First-principles data

Ba₂OS (space group R3̄m, no. 166) | DFT-PBEsol | mean atomic volume: 26 A^3/atom
ZnCd₂MgO₄ (space group R3m, no. 160) | DFT-r2SCAN | mean atomic volume: 14 A^3/atom
BiSF (space group Pnma) | SCAN+rVV10 | mean atomic volume: 19 A^3/atom
Y₃Sb₂Se (space group P3̄m1, no. 164) | DFT-PBEsol | mean atomic volume: 27 A^3/atom
MgSr₂S₃ (space group P3̄m1, no. 164) | DFT-HSE06 | mean atomic volume: 24 A^3/atom
HfLi₂F₆ (space group P3̄1m, no. 162) | DFT-PBEsol | mean atomic volume: 11 A^3/atom; vs measured: volume 11.06 Å³/atom (293 K, diffraction)
FrNa2TaO4 (space group I-42m) | DFT (LDA) | mean atomic volume: 17 A^3/atom
AlCoIrSc (space group F4̄3m, no. 216) | DFT-HSE06 | mean atomic volume: 14 A^3/atom
GaNaGeO₄ (space group I4̄, no. 82) | MS0 | mean atomic volume: 14 A^3/atom
HfSe (space group P6̄m2, no. 187) | PET-OMAD-S (machine-learned potential) | mean atomic volume: 19 A^3/atom
TaNbPt2Pd8 (space group C2/m) | r²SCAN+rVV10 | mean atomic volume: 15 A^3/atom
ZrSi (space group Pm-3m) | DFT-r2SCAN | mean atomic volume: 18 A^3/atom; vs measured: ZrSi (Cmcm): volume 17.49 Å³/atom (diffraction)
MgCN₂ (space group R3̄m, no. 166), under biaxial strain of +2% in the (112̄0) plane | DFT-r2SCAN | mean atomic volume: 11 A^3/atom
Sn₂Pb₂SeTe₃ (space group R3m, no. 160), under biaxial strain of -1% in the (0001) plane | rev-vdW-DF2 | mean atomic volume: 32 A^3/atom
BiLi₆Sb (space group P4/mmm, no. 123) | DFT (LDA) | mean atomic volume: 17 A^3/atom
MgCd₅SSe₅ (space group R3, no. 146) | DFT-r2SCAN | mean atomic volume: 28 A^3/atom